Simulation summary

Stillinger-Weber (force field) predicts that HgCd2Te3 (space group C222, #21) (+2% equibiaxial strain in (001)) has an average volume per atom of 34 Å^3/atom.
rev-vdW-DF2 gives BST50 (BaSrTi2O6) (space group Amm2, #38) (+1% equibiaxial strain in (010)) a directionally averaged hole effective mass (harmonic mean) of 1.158 mₑ.
DFT-r2SCAN gives strontium hexaboride (SrB6) (space group Pm-3m, #221) a lowest Γ-point phonon frequency excluding acoustic modes (imaginary reported as negative) of 170.0 1/cm.
Measurements on unstrained GaP (zinc blende, F-43m) find a highest zone-centre phonon of 367 cm⁻¹ (Raman spectroscopy). SCAN predicts that gallium phosphide (GaP) (space group F-43m, #216) (lattice parameters set to InP values) (remark: without LO-TO splitting) has a top zone-centre optical mode of 251 1/cm.
DFT-PBEsol predicts that GeSb2Se2Te2 (space group R-3m, #166) has an E_f of 0.0 eV per atom.
DFT-PBE gives TaNbC2 (space group R-3m, #166) (remark: doubtful: it includes the strain energy of another functional's geometry) an E_f of -0.6 eV per atom.
WC gives a sheet of InSbSeTe2 (on the lattice of BiSbSeTe2) (remark: doubtful) a valence band maximum below the vacuum level of 5.5 eV.
DFT-r2SCAN gives Ni3Ba2NaO6 (space group Fmmm, #69) a net spin moment of 0.0 μB per atom.
DFT-r2SCAN gives Ga2Cr3W3 (space group Pmm2, #25) (lattice parameters set to V3Cr3Ga2 values) a density of states N(E) averaged over approximately E_F ± 0.2 eV of 0.532 states/eV per atom.
PET-OMat-S (machine-learned potential) predicts that MoTa2C3 (space group I4/mmm, #139) has an average volume per atom of 11 Å^3/atom.
DFT (LDA) predicts that VScLa2 (space group Pmm2, #25) has a density of states N(E) averaged over approximately E_F ± 0.2 eV of 1.347 states/eV per atom, a spin polarization near E_F of -1.43 % and a max. atomic spin moment m_s of 1.561 Bohr magnetons.
PBE+D3(BJ) predicts that matlockite-type BaFI (space group P4/nmm) (-2.25% uniaxial strain along [110]) (remark: doubtful: it relaxed to a cell whose proportions differ from the given one's by over 8%) has a calculated VBM–CBM gap of 4.1 eV.
MEAM (force field) gives Co2Mn (space group P-3m1, #164) (uniaxial strain ε = +2% along [1-100]) a ΔE vs. the undeformed cell of 2.700 meV/atom and a σ (uniaxial, tension positive) of 3.799 GPa.
DFT-PBEsol gives Al2NP (space group P3m1, #156) a lowest Γ-point phonon frequency excluding acoustic modes (imaginary reported as negative) of 142.1 1/cm.
DFT (LDA) predicts that TiO2 (space group Pnma) (remark: doubtful: it includes the strain energy of another functional's geometry) has an energy difference ΔE with respect to the C2/m phase of 88.90 meV/atom.
In the lab, WS2 (hexagonal, P63/mmc) shows a formation enthalpy of -259.4 kJ/mol (298 K). PET-OMAD-S (machine-learned potential) gives 3R-WS2 (space group R3m) (remark: doubtful: it includes the strain energy of another functional's geometry) an E_f of -0.9 eV per atom.
DFT-r2SCAN predicts that CaAl2Si2-type Cd2BaAs2 (remark: without LO-TO splitting) has a top zone-centre optical mode of 163 1/cm.
PET-OMAD-S (machine-learned potential) predicts that titanium monosilicide (TiSi) (space group Cmmm, #65) (under +3.38% shear between [010] and [001]) has a ΔE vs. the undeformed cell of 1.577 meV/atom and a shear stress τ of 1.080 GPa.
DFT-PBE gives VCoS4 (space group Cmmm, #65) a density of states N(E) averaged over approximately E_F ± 0.2 eV of 0.626 states/eV per atom.
mBJ predicts that Zn2SiGeN4 (space group Pc) (+2% biaxial strain in the (001) plane) has an effective mass of electrons of 0.30 mₑ.
MACE-MPA-0 (machine-learned potential) predicts that Al5CuAg4 (space group P-6m2, #187) has an average volume per atom of 16 Å^3/atom.
DFT-PBEsol predicts that GaIn3P3Sb (space group Pmm2, #25) has a maximum distance from Sb to its first-shell neighbors of 2.760 Å.
r2SCAN+D3(BJ) gives GaTlSSe (space group P-6m2, #187) an E_f of -0.5 eV per atom.
SCAN predicts that TiHf2O6 (space group I4/mmm, #139) has a calculated direct band gap of 1.826 eV.
DFT-PBE predicts that HfVCN (space group P4/mmm, #123) (remark: doubtful) has a net spin moment of 0.1 μB per atom.
DFT-PBE predicts that a two-dimensional structure of tin(II) iodide (SnI2) has a mean nearest-neighbor separation of 3.221 Å, an out-of-plane distance between the outermost atoms of 3.692 Å, a lattice constant a of 4.573 Å and an average distance from the Sn site to its 6 nearest neighbors of 3.221 Å.
DFT-PBEsol gives wurtzite-derived magnesium germanium nitride (+3% [010] uniaxial strain, lateral dimensions fixed) a mean nearest-neighbor separation of 1.930 Å, a shortest Ge–X distance (X in the first shell) of 1.868 Å and a maximum distance from Ge to its first-shell neighbors of 1.891 Å.
In experiments on Si0.5Ge0.5 (alloy, amorphous), the optical gap is 1.45 eV (film, hydrogenated a-Si,Ge:H, about 50 at.% Ge, glow discharge, Tauc plot). DFT-PBEsol gives SiGe (space group Cm) (-0.8% biaxial strain in the (010) plane) a calculated VBM–CBM gap of 0.4 eV.
In experiments on unstrained CaS (Fm-3m), the band gap is 4.4 eV (indirect). DFT-r2SCAN predicts that rock-salt calcium sulfide (+1.5% equibiaxial strain in (001)) has a calculated VBM–CBM gap of 2.9 eV.
DFT-PBEsol gives TaWMo2Si8 (space group Cmm2) a lattice constant a of 4.549 Å, a b of 7.906 Å, a c-axis length of 9.088 Å, a calculated density of 7.940 g/cm³, a mean nearest-neighbor separation of 2.610 Å and a shortest Si–X distance (X in the first shell) of 2.594 Å.
Experiment gives AlTaO4 (C2/m) a volume of 11.73 Å³/atom (diffraction). DFT-PBE gives aluminum tantalate (AlTaO4) (space group I41/a, #88) an average volume per atom of 10 Å^3/atom.
DFT-PBE gives Zr3N2 (space group R-3c, #167) ((10-10)-plane biaxial strain: -1.5%, cell clamped out of plane) a density of states N(E) averaged over approximately E_F ± 0.2 eV of 0.403 states/eV per atom.